At the r²SCAN level, La₂O₃ (space group P-3m1, no. 164) (A-type structure) shows a lattice constant a of 3.933 Å and a lattice parameter c of 6.125 Å. Measurements on La2O3 (P-3m1) find a = 3.938, c = 6.136 Å (P-3m1, 298 K).

According to r²SCAN, Pt₃Sb (space group I4/mmm, no. 139) has a lattice constant a of 3.952 Å and a lattice parameter c of 17.220 Å. As measured, Pt3Sb (I4/mmm) has a = 3.94, c = 16.96 Å (D023).

At the r2SCAN+rVV10 level, wurtzite AlN with In on 4.17% of the cation sites and Y on 4.17% of the cation sites (stress-free, one quasi-random Al44In2Y2N48 cell) (remark: not checked against measurements) shows an a of 3.152 Å and a lattice constant c of 5.029 Å.

At the GGA-PBEsol level, rutile TiO2 ((001) film at +1% biaxial strain, space group I212121, the ideal rutile cell's axes a ≤ b) (remark: not checked against measurements; its symmetry isn't settled) shows a lattice constant a of 4.639 Å, a cell parameter along the b axis of 4.639 Å, a lattice parameter c of 2.924 Å and a V/Z of 31.46 Å³.

According to r²SCAN, zincblende GaN with 33.3% Gd cation substitution (zero pressure, one Ga₃₂Gd₁₆N₄₈ SQS) (remark: not checked against measurements) has an a of 4.769 Å.

At the r²SCAN level, Co₂CaSi₂ (space group I4/mmm, no. 139) shows a lattice constant a of 3.866 Å and a lattice parameter c of 9.881 Å. Experiment gives it a = 3.916, c = 9.918 Å (X-ray diffraction).

According to r²SCAN, zinc- and titanium-codoped wurtzite AlN, with 8.33% and 8.33% of cation sites occupied, respectively ((0001) film, -1% biaxial strain, one Al₄₀Zn₄Ti₄N₄₈ SQS) (remark: not checked against measurements) has an a of 3.110 Å and a lattice constant c of 5.030 Å.

At the LDA level, rutile TiO2 ((111) film strained 25% of the way to the lattice of WO2, space group C2/c, the ideal rutile cell's axes a ≤ b) (remark: not checked against measurements) shows a lattice constant a of 4.594 Å, a cell parameter along the b axis of 4.594 Å, a lattice parameter c of 2.909 Å, a V/Z of 30.69 Å³ and a largest absolute difference between a cell angle and 90° of 0.9 deg.

At the HSE level, polar orthorhombic (Pca21) Hf0.5Zr0.5O2 with Ga on 12.5% of the cation sites and compensating vacancies on 3.12% of the O sites (stress-free, one quasi-random Hf14Zr14Ga4O62 cell) (remark: not checked against measurements; the polar phase is strongly distorted) shows an a of 5.265 Å, a unit-cell edge b of 5.023 Å and a lattice constant c of 5.070 Å.

According to r²SCAN, scandium-doped GaN, hexagonal BN-like polymorph with planarity enforced, 41.7% cation-site doping (εxx = εyy = -1% referred to the wurtzite phase's (0001) plane, one SQS realization, Ga₂₈Sc₂₀N₄₈) (remark: not checked against measurements) has an a of 3.304 Å and a lattice constant c of 4.900 Å.

At the GGA-PBEsol level, (Ga, Cl) co-doped anatase TiO₂ (1 Ga_Ti + 1 Cl_O in 16 f.u.) (minimum-energy configuration among those examined, symmetry P1, at zero applied stress, ideal anatase axes ordered a ≤ b) (remark: not checked against measurements) shows a lattice constant a of 3.757 Å, a cell parameter along the b axis of 3.803 Å, a lattice parameter c of 9.723 Å, a V/Z of 34.73 Å³ and a largest absolute difference between a cell angle and 90° of 0.4 deg.

At the r2SCAN+rVV10 level, Sb-doped wurtzite AlN with Sb on 8.33% of cation sites (zero pressure, one Al₄₄Sb₄N₄₈ SQS) (remark: not checked against measurements) shows an a of 3.141 Å and a lattice constant c of 5.092 Å.

According to LDA, Al-substituted rutile TiO₂ with interstitial hydrogen (16-f.u. supercell, 1 Al_Ti, 1 H_i) (lowest-energy arrangement identified, zero stress, space group P1, ideal rutile cell setting with a ≤ b) (remark: not checked against measurements; the rutile cell can't hold a distortion that may lower it) has a lattice constant a of 4.506 Å, a cell parameter along the b axis of 4.592 Å, a lattice parameter c of 2.916 Å, a V/Z of 30.17 Å³ and a largest absolute difference between a cell angle and 90° of 0.4 deg.

According to r2SCAN+rVV10, oxygen-deficient Al-doped rutile TiO₂ (2 Ti-site Al and 1 O vacancy in 16 f.u.) (lowest arrangement found, (100) film at 0% biaxial strain, space group Fmm2, the ideal rutile cell's axes) (remark: not checked against measurements; functionals give different space groups) has a lattice constant a of 4.569 Å, a cell parameter along the b axis of 4.568 Å, a lattice parameter c of 2.941 Å, a V/Z of 30.68 Å³ and a largest absolute difference between a cell angle and 90° of 1.1 deg.

According to r²SCAN, calcium- and zirconium-codoped wurtzite AlN, with 8.33% and 8.33% of cation sites occupied, respectively ((0001) film, +1% biaxial strain, one Al₄₀Ca₄Zr₄N₄₈ SQS) (remark: not checked against measurements) has an a of 3.243 Å and a lattice constant c of 5.016 Å.

According to r2SCAN+rVV10, the 180° wall between polar domains on the (10-10) plane of wurtzite Al₀.₉₅₄La₀.₀₄₆N (inversion boundary IDB* with zigzag structure, one sample of random alloy disorder on 216 sites) has an a-axis lattice parameter (single domain) of 3.143 Å and a single-domain lattice constant c of 5.037 Å.

At the r²SCAN level, InCd₃ (space group Pm-3m, no. 221) (remark: the lattice has imaginary phonons at 295 K in one or more functionals) shows a lattice constant a of 4.499 Å.

According to HSE, Zr-doped wurtzite Al₀.₇₅Sc₀.₂₅N with Zr on 6.25% of cation sites and charge-compensating vacancies on 2.08% of cation sites (zero pressure, one Al₃₂Sc₁₂Zr₃N₄₈ SQS) (remark: not checked against measurements) has an a of 3.278 Å and a lattice constant c of 4.927 Å.

According to r²SCAN, TaN (space group P-6m2, no. 187) has a lattice constant a of 2.940 Å and a lattice parameter c of 2.888 Å.

At the GGA-PBEsol level, lanthanum-doped Al₀.₆₇Sc₀.₃₃N, hexagonal BN-like polymorph with planarity enforced, 16.7% cation-site doping (εxx = εyy = +1% referred to the wurtzite phase's (0001) plane, one SQS realization, Al₂₄Sc₁₆La₈N₄₈) (remark: not checked against measurements) shows an a of 3.454 Å and a lattice constant c of 4.704 Å.

At the r2SCAN+rVV10 level, the polar Pca2₁ phase of ZrO₂ with 12.5 cat.% Gd and 12.5 cat.% Ta (zero pressure, one Zr₂₄Gd₄Ta₄O₆₄ SQS) (remark: not checked against measurements) shows an a of 5.288 Å, a unit-cell edge b of 5.087 Å and a lattice constant c of 5.110 Å.

According to GGA-PBEsol, La-doped wurtzite GaN with La on 16.7% of cation sites ((0001) film, -1% biaxial strain, one Ga₄₀La₈N₄₈ SQS) (remark: not checked against measurements) has an a of 3.283 Å and a lattice constant c of 5.369 Å.

At the r2SCAN+rVV10 level, a SrTiO₃–CaHfO₃ perovskite superlattice with (111) orientation (2 and 2 cation planes in turn, stress-free, space group R3, pseudocubic axes a ≤ b ≤ c) (remark: not checked against measurements) shows a lattice constant a of 3.961 Å, a cell parameter along the b axis of 3.961 Å, a lattice parameter c of 3.961 Å, a V/Z of 62.12 Å³, an average cation–anion–cation bond angle between linked octahedra of 157.5 deg and a largest absolute difference between a cell angle and 90° of 0.5 deg.

According to r²SCAN, B32 AlLi has a lattice constant a of 6.3437 Å. In the lab, AlLi (Fd-3m) shows a = 6.36 Å.